DFT results

cuprite Cu2O, uniaxial [111] strain of -1.5% by GGA-PBE (remark: without LO-TO splitting) → highest phonon wavenumber at q = 0 (without LO–TO splitting) 613 cm⁻¹ [measured: unstrained Cu2O (Pn-3m): highest zone-centre phonon = 79 meV, or 637 cm⁻¹ (Γ4- (Γ15-) mode)]
Mg2ZrSnO6 [#123] by GGA-PBE (remark: without LO-TO splitting) → highest phonon wavenumber at q = 0 (without LO–TO splitting) 831 cm⁻¹
CrMoC [#156] by SevenNet-l3i5 (machine-learned potential) (remark: without LO-TO splitting) → highest phonon wavenumber at q = 0 (without LO–TO splitting) 632 cm⁻¹
trigonal Te [P3121], at 2 GPa by r2SCAN+rVV10+SOC (remark: without LO-TO splitting) → highest phonon wavenumber at q = 0 (without LO–TO splitting) 133 cm⁻¹ [measured: Te (P3121) at ambient pressure: highest zone-centre phonon = 141.2 cm⁻¹ (powder, Raman)]
HgMg4Te5 [I-4] by PET-OMat-S (machine-learned potential) (remark: without LO-TO splitting) → highest phonon wavenumber at q = 0 (without LO–TO splitting) 253 cm⁻¹
Sn2ZrTiO6 [P4/mmm], on the lattice of Pb2ZrTiO6 by SevenNet-l3i5 (machine-learned potential) (remark: without LO-TO splitting) → highest phonon wavenumber at q = 0 (without LO–TO splitting) 740 cm⁻¹
SrRu2As2 [I4/mmm] by GGA-PBEsol (remark: without LO-TO splitting) → highest phonon wavenumber at q = 0 (without LO–TO splitting) 281 cm⁻¹
SnGe2O6 [C222] by MACE-MPA-0 (machine-learned potential) (remark: without LO-TO splitting) → highest phonon wavenumber at q = 0 (without LO–TO splitting) 906 cm⁻¹
TlBiS2 [R-3m] by revPBE (remark: without LO-TO splitting) → highest phonon wavenumber at q = 0 (without LO–TO splitting) 230 cm⁻¹
AgInSe2 [I4/mcm] by PET-OMAD-S (machine-learned potential) (remark: without LO-TO splitting) → highest phonon wavenumber at q = 0 (without LO–TO splitting) 239 cm⁻¹ [measured: AgInSe2 (I-42d): highest zone-centre phonon = 219 cm⁻¹ (single crystal, polarised far-infrared reflectivity at room temperature)]
AlBNP [#156], (0001) plane strained biaxially by +1% by GGA-PBE (remark: without LO-TO splitting) → highest phonon wavenumber at q = 0 (without LO–TO splitting) 821 cm⁻¹
SnNbGe2 [#115] by RPBE (remark: without LO-TO splitting) → highest phonon wavenumber at q = 0 (without LO–TO splitting) 251 cm⁻¹
La2FeAlO6 [#225] by MACE-MPA-0 (machine-learned potential) (remark: without LO-TO splitting) → highest phonon wavenumber at q = 0 (without LO–TO splitting) 541 cm⁻¹
CdZnAsI [#160], (0001) plane strained biaxially by -1% by PET-OMAD-S (machine-learned potential) (remark: without LO-TO splitting) → highest phonon wavenumber at q = 0 (without LO–TO splitting) 260 cm⁻¹
MoSeTe [P63mc] by rev-vdW-DF2 (remark: without LO-TO splitting) → highest phonon wavenumber at q = 0 (without LO–TO splitting) 311 cm⁻¹
Ge3SSe2 [#71] by DFT-LDA (remark: without LO-TO splitting) → highest phonon wavenumber at q = 0 (without LO–TO splitting) 192 cm⁻¹
NiCuAl [#156] by EAM (force field) (remark: doubtful: it relaxed to a cell whose proportions differ from the given one's by over 8%; without LO-TO splitting) → highest phonon wavenumber at q = 0 (without LO–TO splitting) 250 cm⁻¹
TlGeI3 [#160] by DFT-LDA (remark: without LO-TO splitting) → highest phonon wavenumber at q = 0 (without LO–TO splitting) 125 cm⁻¹
brookite TiO2 [Pbca], -1.5% biaxial strain in the (100) plane by rigid-ion Morse (force field) (remark: without LO-TO splitting) → highest phonon wavenumber at q = 0 (without LO–TO splitting) 893 cm⁻¹ [measured: unstrained TiO2 (rutile, P42/mnm): highest zone-centre phonon = 826 cm⁻¹ (Raman-active B2g mode)]
CuSnAlAs2 [Pmmm] by r2SCAN meta-GGA (remark: without LO-TO splitting) → highest phonon wavenumber at q = 0 (without LO–TO splitting) 312 cm⁻¹
CuPt-ordered In0.5Ga0.5As, (0001) plane strained biaxially by -0.5% by PET-OMAD-S (machine-learned potential) (remark: without LO-TO splitting) → highest phonon wavenumber at q = 0 (without LO–TO splitting) 241 cm⁻¹
Mn3Fe3Sn2 [#187] by PET-OMat-S (machine-learned potential) (remark: without LO-TO splitting) → highest phonon wavenumber at q = 0 (without LO–TO splitting) 259 cm⁻¹
ZrTi3V2N6 [#25] by GFN1-xTB (tight binding) (remark: without LO-TO splitting) → highest phonon wavenumber at q = 0 (without LO–TO splitting) 636 cm⁻¹
Ga3P2Sb [P3m1], on the lattice of In3P2Sb by PET-OMat-S (machine-learned potential) (remark: without LO-TO splitting) → highest phonon wavenumber at q = 0 (without LO–TO splitting) 266 cm⁻¹ [measured: Ga3P2Sb (alloy, F-43m): highest zone-centre phonon = 335 cm⁻¹ (film, Raman scattering)]